DFT results

Task: estimate the PBEsol+D3 result for In substituting for Cd (site 2 of 5) in Cd7ZnS8 (Amm2) (1 in 14) (remark: doubtful: it includes the strain energy of another functional's geometry).
Answer: energy of substitution 0.7 eV

Q: What does PBEsol give for YAsTe(001) surface (Pnma) (4.0 Å thick)?
A: The nearest-neighbor distance averaged over all atoms is 2.818 Å, the separation of the film's two opposite outermost atomic planes is 3.627 Å and the separation of the closest pair of atoms is 2.553 Å.

Task: estimate the rVV10 result for NbCoTe<sub>2</sub> (P3m1).
Answer: lowest optical phonon frequency at Γ (imaginary shown as negative) 88.85 1/cm

Q: What does PBEsol+DMFT give for WRu<sub>3</sub>Si<sub>2</sub>(101) surface (P4/mmm) (11.0 Å thick)?
A: The maximum long-time d-shell magnetic moment in the paramagnetic phase is 0.104 Bohr magnetons, the largest equal-time local magnetic moment of any d shell is 1.489 Bohr magnetons and the quasiparticle mass renormalisation is 1.078.

Q: What does SevenNet-l3i5 (machine-learned potential) give for V3Rh7 (C2/m) (remark: doubtful: it relaxed to a cell whose proportions differ from the given one's by over 8%)?
A: The G<sub>VRH</sub> is 61.86 GPa, the Hill-averaged Young's modulus is 170.0 GPa, the Voigt-Reuss-Hill Poisson ratio ν<sub>VRH</sub> is 0.374, the aggregate compressional wave velocity V<sub>P</sub> is 5.447 km s⁻¹, the aggregate shear-wave velocity V<sub>S</sub> is 2.443 km s⁻¹ and the elastic-constant Debye temperature T<sub>D</sub> is 340.5 K.

Measurements on AgInS2 (I-42d) find a band gap of 1.87 eV (300 K).
Task: estimate the HLE16 result for chalcopyrite AgInS<sub>2</sub> (I-42d).
Answer: calculated max. energy gap near E<sub>F</sub> 1.815 eV and calculated E<sub>gap</sub> (HOMO-LUMO) 1.815 eV

Experimentally, VPt (P4/mmm) has a = 2.694, c = 3.88 Å (diffraction).
Task: estimate the PBEsol result for VPt (P4/mmm).
Answer: cell length a 2.670 Å, c-axis length 3.861 Å, ρ<sub>calc</sub> 14.84 g cm⁻³, nearest-neighbor distance averaged over all atoms 2.670 Å and mean bond length at the V site for 12-fold coordination 2.690 Å

Task: estimate the r2SCAN result for Fe<sub>5</sub>SbAs<sub>3</sub> (Imm2).
Answer: ρ<sub>calc</sub> 7.435 g cm⁻³, nearest-neighbor distance averaged over all atoms 2.492 Å, cell length a 3.921 Å, b lattice parameter 10.04 Å, c-axis length 7.103 Å and mean bond length at the Sb site for 7-fold coordination 2.681 Å

Q: What does HISS+SOC give for the (110) surface of V2MoFe (Fm-3m) (8.3 Å film)?
A: The calculated band gap E<sub>g</sub> is 0.0 eV.

Q: What does r²SCAN+rVV10 give for a lithium-on-silicon substitution (LiSi) in ε-FeSi (1 in every 16 substituted) (remark: doubtful: the cells may be in different spin or electronic states, so their differences needn't come from the stated change)?
A: The energy of substitution is 1.2 eV.

Q: What does PBEsol give for Co<sub>2</sub>Ni<sub>3</sub>Al<sub>2</sub> (C2/m)?
A: The density of states within about 0.2 eV of the Fermi energy is 0.899 states/eV per atom, the spin polarization ratio near the Fermi energy is -39.23 %, the G<sub>VRH</sub> is 76.42 GPa, the Hill-averaged Young's modulus is 202.4 GPa, the maximum spin magnetic moment on a single atom is 1.325 Bohr magnetons and the Voigt-Reuss-Hill Poisson ratio ν<sub>VRH</sub> is 0.325.

Task: estimate the PBEsol result for NaAuCo<sub>2</sub>O<sub>4</sub> (C2/m).
Answer: highest zone-center phonon frequency of the computed cell 654.5 1/cm

Q: What does SG4 give for the (11-20) surface of BaSr2Mg2In2 (R-3m) (10.4 Å film)?
A: The work function is 3.0 eV.

Task: estimate the LDA result for an atomically thin sheet of SnSe<sub>2</sub> (R-3m) (5 monolayers).
Answer: valence band maximum below the vacuum level 6.2 eV

Task: estimate the PBEsol result for a neutral silver monovacancy (VAg) (site 2 of 3) in Au<sub>6</sub>Ag<sub>5</sub>Ge (Immm) (36-atom supercell, referenced to the pure elements).
Answer: formation energy E<sub>f</sub> 0.6 eV

Q: What does PBEsol give for a neutral chlorine monovacancy (VCl) (site 1 of 2) in Na<sub>2</sub>LiIrCl<sub>6</sub> (R3) (periodic cell with 40 atoms)?
A: The M<sub>tot</sub> per cell is 1 Bohr magnetons and the maximum spin magnetic moment on a single atom is 0.528 Bohr magnetons.

Q: What does r2SCAN give for Nb substituting for Ge in ilmenite-type ZnGeO3 (R-3) (1 in 8)?
A: The cell length a is 5.020 Å, the c-axis length is 13.84 Å, the ⟨d<sub>NN</sub>⟩ (dopant site, 6-fold coordination) is 2.040 Å and the lattice volume change on a per-atom basis is 2.056 %.

Task: estimate the SCAN result for AlSiP<sub>3</sub>(100) surface (Pnma) (11.7 Å thick) (remark: doubtful: it includes the strain energy of another functional's geometry).
Answer: surface formation energy 0.9 J m⁻²

Q: What does r2SCAN give for Sc<sub>2</sub>GeO<sub>5</sub> (I4<sub>1</sub>/amd)?
A: The electron band mass is 0.66 mₑ.

Task: estimate the HSE06 result for KMnCl<sub>3</sub>(100) surface (P4/mbm) (3.4 Å thick) (remark: not the ground state).
Answer: maximum spin magnetic moment on a single atom 4.571 Bohr magnetons

Q: What does v2-sregTM give for NbFeB4 (P6/mmm)?
A: The density of states within about 0.4 eV of the Fermi energy is 0.363 states/eV per atom.

Task: estimate the HSE06 result for UHg<sub>2</sub>(11-20) surface (P6/mmm) (7.6 Å thick).
Answer: magnetization M 1.1 μB per atom

Q: What does HSE06 give for a lithium-on-sodium substitution (LiNa) in double perovskite NaMgLaTeO<sub>6</sub> (1 in every 4 substituted)?
A: The calculated max. energy gap near E<sub>F</sub> is 4.551 eV and the calculated E<sub>gap</sub> (HOMO-LUMO) is 4.551 eV.

Task: estimate the HISS result for the (11-20) surface of Zr3NbC2N2 (P-6m2) (6.3 Å film) (remark: doubtful: it includes the strain energy of another functional's geometry).
Answer: surface formation energy 3.1 J m⁻²